compound, space group, case, measured, method, remark, result
calcium cyanamide, R-3m, biaxially strained by +1.5% in the (0001) plane, "unstrained CaCN2 (R-3m): highest zone-centre phonon 2031 cm⁻¹ (powder, IR absorption)", PET-MAD-S 1.6 (machine-learned potential), without LO-TO splitting, highest phonon wavenumber at q = 0 (without LO–TO splitting) 1989 cm-1
rock salt calcium sulfide, -, "+2% strain along the [001] axis, no transverse cell relaxation", unstrained CaS (Fm-3m): smallest direct gap 5.34 eV, GW (G₀W₀@PBE), -, calculated smallest direct gap 5.012 eV
rock-salt PbTe, Fm-3m, -, volume 33.90 Å³/atom (diffraction), MACE-MPA-0 (machine-learned potential), -, average volume per atom 35.4 Å^3/atom
B2 cobalt aluminide, -, -, -, WC, -, density of states N(E) averaged over approximately EF ± 0.2 eV 0.413 states/eV per atom; ⟨vF⟩ 3.257 10⁵ m/s; polarization-averaged intraband plasma energy 4.022 eV; direction-averaged ρλ 17.18 10⁻¹⁶ Ω m²
fcc rhodium, -, -, "bulk modulus 270.4 GPa (298 K, isothermal)", GGA-PBEsol, -, bulk modulus B0 297 GPa
MgScGe, P6₃/mmc, -, -, SevenNet-l3i5 (machine-learned potential), -, bulk modulus B0 71 GPa
Cu₂Ir, I4/mmm, -, -, PET-OMat-S (machine-learned potential), -, bulk modulus B0 197 GPa
GaInO₃ II, -, -0.8% [0001] uniaxial strain, "unstrained GaInO3 (β-Ga2O3 type, C2/m): band gap 3.3 eV (approximate)", HSE06@PBE, -, calculated smallest direct gap 3.401 eV
GaAlScN₃, P3m1, -, -, PET-MAD-S 1.6 (machine-learned potential), without LO-TO splitting, highest phonon wavenumber at q = 0 (without LO–TO splitting) 741 cm-1
HgCu₂Ni, P4/mmm, -, -, LDA, -, bulk modulus B0 176 GPa
Ir3Rh, P-6m2, -, -, GGA-PBE, -, density of states N(E) averaged over approximately EF ± 0.2 eV 1.307 states/eV per atom
D022 tantalum trialuminide, -, -, -, GGA-PBEsol, without LO-TO splitting, highest phonon wavenumber at q = 0 (without LO–TO splitting) 361 cm-1
WTa₂N₃, P-6, -, -, r²SCAN, -, C33 616.9 GPa; C44 164.6 GPa; polarization-averaged intraband plasma energy 4.251 eV; intraband plasma frequency ωp (E ∥ ab) 4.416 eV; Drude plasma frequency for light polarized along c 3.899 eV; direction-averaged ρλ 13.74 10⁻¹⁶ Ω m²
NbAs2, C2/m, -, -, PET-OMAD-S (machine-learned potential), -, "G_VRH 74.27 GPa; Hill Young's modulus EH 185.6 GPa; Poisson's ratio (Voigt–Reuss–Hill average) 0.249; speed of sound (longitudinal, polycrystalline) 5.424 km s⁻¹; isotropic aggregate VS 3.134 km s⁻¹; elastic Debye temperature θD 396.9 K"
Cu3TaS4, I-42m, -, -, optB88-vdW, -, effective mass of electrons 0.49 m₀
InAl2NAs2, I-4m2, +1% biaxial strain in the (001) plane, -, GGA-PBEsol, -, frequency of the lowest Γ-point optical mode (negative values denote imaginary frequencies) 54.64 cm-1
Be2C, Fm-3m, -0.8% biaxial strain in the (001) plane, unstrained Be2C (Fm-3m): density 2.42 g/cm³, GGA-PBEsol, -, calculated density 2.531 g cm⁻³; average nearest-neighbour interatomic distance 1.857 Å; shortest C–X distance (X in the first shell) 1.857 Å; maximum first-shell C–neighbour separation r_max 1.857 Å; out-of-plane strain normal to (001) 0.056 %
antifluorite lithium oxide, -, biaxially strained by +1% in the (001) plane, -, PET-OMAD-S (machine-learned potential), -, strain energy Es 1.077 meV/atom; half-trace of the in-plane stress tensor (compression negative) 2.105 GPa
fcc aluminum, -, "ε_biax = +1.5% in the (001) plane, all other strains zero", "unstrained Al (Fm-3m): resistivity 2.82 μΩ cm (300 K), resistivity 2.8 μΩ cm (bulk value), electron–phonon coupling constant 0.38 (by McMillan's formula, inverted McMillan formula from Tc and the Debye temperature)", GGA-PBEsol, -, e-ph resistivity at 300 K (I ∥ ab) 2.590 μΩ·cm; e-ph resistivity at 300 K (I ∥ c) 2.626 μΩ·cm; λe-ph 0.454; electronic mean free path at T = 300 K 20.49 nm
ordered AlSb₀.₅P₀.₅, P-4m2, -, -, GGA-PBEsol, -, "direction-averaged lattice contribution to the thermal conductivity at 300 K 31.71 W/(m·K); phonon thermal conductivity κph in the plane normal to c at 300 K 35.45 W/(m·K); κl,avg (300 K, no isotope scattering) 32.44 W/(m·K)"
Ca₃PCl₃, Pm-3m, -, -, PET-MAD-S 1.6 (machine-learned potential), -, formation energy from the elements -2.33 eV per atom
fluorite-type CoSi2, Fm-3m, -, -, GGA-PBE, -, density of states N(E) averaged over approximately EF ± 0.2 eV 0.356 states/eV per atom; ⟨vF⟩ 7.212 10⁵ m/s
B3 aluminum phosphide, -, biaxially strained by +1.2% in the (001) plane, -, GGA-PBEsol, -, average volume per atom 20.7 Å^3/atom
graphite (carbon), P6₃/mmc, -1.5% [11-20] uniaxial strain, unstrained C (P63/mmc): volume 8.82 Å³/atom (diffraction), GFN1-xTB (tight binding), -, average volume per atom 8.4 Å^3/atom
rock salt barium sulfide, Fm-3m, biaxially strained by -0.5% in the (001) plane, unstrained BaS (Fm-3m): volume 32.58 Å³/atom (diffraction), GGA-PBEsol, -, average volume per atom 31.6 Å^3/atom
ordered AlAs₀.₅P₀.₅, R-3m, -, -, PET-OMAD-S (machine-learned potential), without LO-TO splitting, highest phonon wavenumber at q = 0 (without LO–TO splitting) 322 cm-1
barium antimonate, P-31m, -, -, HSE06@PBE, -, calculated electronic band gap 4.72 eV
marcasite-type FeSe2, Pnnm, "+2% uniaxial strain along [001], other dimensions held", -, HSEsol, -, calculated smallest direct gap 2.085 eV
CdCa, Pm-3m, keeping the SrCd lattice, -, GGA-PBEsol, -, bulk modulus B0 16 GPa
Cs₄HF₃, Pm-3m, -, -, GGA-PBEsol, -, optical anisotropy Δn (ne − no) 0.000
hexagonal diamond Si, P63/mmc, +0.75% shear strain between [1-100] and [11-20], "unstrained Si (4-layer polytype, P63/mmc): band gap 1.2 eV (optical transmission)", HSE06@PBE, -, calculated electronic band gap 0.88 eV
anti-CdI2-type tantalum hemicarbide, -, pressure: 6 GPa, "Ta2C (P-3m1) at ambient pressure: density 14.9 g/cm³ (X-ray density); Ta2C (β, hexagonal, P-3m1) at ambient pressure: a = 3.103, c = 4.938 Å", GGA-PBEsol, -, lattice parameter a 3.075 Å; c-axis lattice parameter 4.889 Å; calculated density 15.50 g cm⁻³; average nearest-neighbour interatomic distance 2.167 Å; shortest C–X distance (X in the first shell) 2.167 Å; maximum first-shell C–neighbour separation r_max 2.167 Å